First-principles data

Within DFT-HSE06, Ca2WO5 (No. 5) is found to have a calculated smallest direct gap of 5.249 eV.
BaSr7Si16 (No. 6) was studied in DFT (LDA) (remark: doubtful: it includes the strain energy of another functional's geometry), where its energy of formation equals -0.34 eV per atom.
Within DFT-r2SCAN, ZrNi2In (No. 194) is found to have a resistivity at 300 K of 20.2 μΩ cm.
In4Ga2P3Bi3 (Pmm2) was studied in DFT-PBEsol, where its calculated band gap equals 0.00 eV.
GeO2 (No. 119) was studied in MACE-MPA-0+D3(BJ) (machine-learned potential), where its highest zone-centre vibration of the computed cell equals 863.0 cm⁻¹.
In4AlPAs4 (No. 44) (at 4.5 GPa) was studied in DFT-r2SCAN (remark: without LO-TO splitting), where its top optical phonon equals 373 cm⁻¹.
SrCaO4 (No. 5) (under biaxial strain of +1.5% in the (001) plane) was studied in r²SCAN-L, where its volume equals 14.1 Å³ per atom.
Within DFT (LDA), Mg2Sc6N (No. 225) is found to have a lowest optical phonon at the zone centre (negative if imaginary) of 53.67 cm⁻¹.
Within DFT-PBEsol, HgSnAsSb (I212121) is found to have an elastic Debye temperature of 173.9 K.
Within DFT-HSE06, monoclinic Ag2CO3 (+1.5% biaxial strain in (010), no Poisson relaxation) is found to have a calculated smallest direct gap of 2.857 eV, an energy relative to the unstrained cell of 1.626 meV/atom and a mean in-plane stress, positive in tension of 1.215 GPa.
Within vdW-DF-cx, Ca2AuZn2 (No. 71) is found to have a volume of 21.5 Å³ per atom.
BaSr2O3 (No. 71) was studied in DFT-PBEsol, where its bulk modulus equals 87 GPa.
In5AlAs6 (P3m1) (-2.25% uniaxial strain along [1-100]) was studied in PET-MAD-S 1.6+D3(BJ) (machine-learned potential), where its lowest optical phonon at the zone centre (negative if imaginary) equals 28.42 cm⁻¹.
BaIn2O4 (Fd-3m) (at 6 GPa) was studied in MACE-MPA-0 (machine-learned potential), where its volume equals 16.1 Å³ per atom. In the lab, BaIn2O4 (P21/c) at ambient pressure shows a volume of 14.68 Å³/atom (diffraction).
Within DFT-r2SCAN, CsNbBr6 (No. 166) (in the CsNbCl6 lattice) is found to have a mean distance to the nearest neighbour of 2.670 Å and a mean distance from the Br site to its first shell of neighbours of 2.500 Å.
Rh2Ni3 (No. 139) was studied in PBEsol+SOC, where its density of states within about 0.2 eV of the Fermi level equals 1.779 states/eV per atom, its largest spin moment on one atom equals 0.676 μB and its largest orbital moment on one atom, in size equals 0.055 μB.
Rb2LiTlI4 (No. 10) was studied in DFT (LDA), where its lowest optical phonon at the zone centre (negative if imaginary) equals -44.62 cm⁻¹, its mean electronic relative permittivity equals 4.037 and its long-wavelength refractive index (mean over directions) equals 2.009.
Within GFN1-xTB (tight binding), BN (No. 216) (under biaxial strain of +0.8% in the (110) plane) is found to have a volume of 6.0 Å³ per atom. Experimentally, unstrained BN (F-43m) has a volume of 5.91 Å³/atom (diffraction).
Within DFT-r2SCAN, Na2SrSiO4 (No. 121) is found to have a hole mass (harmonic mean over directions) of 3.860 m_e.
Rh2NiZn4 (I4/mmm) was studied in DFT-r2SCAN, where its density of states within about 0.2 eV of the Fermi level equals 0.179 states/eV per atom.
Within PET-OMat-S (machine-learned potential), Ba4MgTe5 (No. 139) is found to have a shear modulus (Hill average) of 18.34 GPa, a Young's modulus (Hill average) of 45.16 GPa, an elastic constant C11 of 52.71 GPa, an elastic constant C12 of 20.50 GPa, an elastic constant C13 of 9.75 GPa and an elastic constant C33 of 66.76 GPa.
AlAsSe3 (No. 12) was studied in rVV10 (remark: doubtful), where its hole mass (harmonic mean over directions) equals 0.612 m_e.
wolframite-type MgWO4 (P2/c) was studied in r²SCAN+D3(BJ), where its calculated band gap equals 3.81 eV. In the lab, it shows a band gap of 4.06 eV (wolframite, direct, optical absorption).
Zn4SSe3 (No. 121) (ε_[001] = -1%, uniaxial) was studied in PET-MAD-S 1.6+D3(BJ) (machine-learned potential), where its energy relative to the unstrained cell equals 0.358 meV/atom and its uniaxial stress, positive in tension equals -0.524 GPa.
Within DFT-HSE06, La2Ag2SiSn (No. 156) is found to have a density of states within about 0.2 eV of the Fermi level of 0.161 states/eV per atom.
Within DFT-PBEsol, InSe (No. 58) (remark: doubtful: it relaxed to a cell whose proportions differ from the given one's by over 8%; without LO-TO splitting) is found to have a top optical phonon of 224 cm⁻¹. Experiment gives InSe (gamma (layered), R3m) a highest zone-centre phonon of 227 cm⁻¹ (Raman).
Ti2Ni2GeSi (No. 160) was studied in DFT-PBEsol, where its volume equals 14.3 Å³ per atom.
TiBr2Cl (No. 1) was studied in r²SCAN+D3(BJ), where its largest spin moment on one atom equals 0.860 μB.
Al2PAs (No. 156) (under biaxial strain of -1.2% in the (0001) plane) was studied in r²SCANh, where its volume equals 21.1 Å³ per atom.
In4AlP4Bi (Imm2) was studied in optB86b-vdW, where its volume equals 26.9 Å³ per atom.
Within DFT (LDA), Ca2AuAs (No. 225) (remark: doubtful: the gap is so narrow that the bands may be crossed or inverted) is found to have a calculated band gap of 0.10 eV.
CaMo2O4 (No. 141) was studied in PBEsol+SOC, where its largest spin moment on one atom equals 1.636 μB and its largest orbital moment on one atom, in size equals 0.051 μB.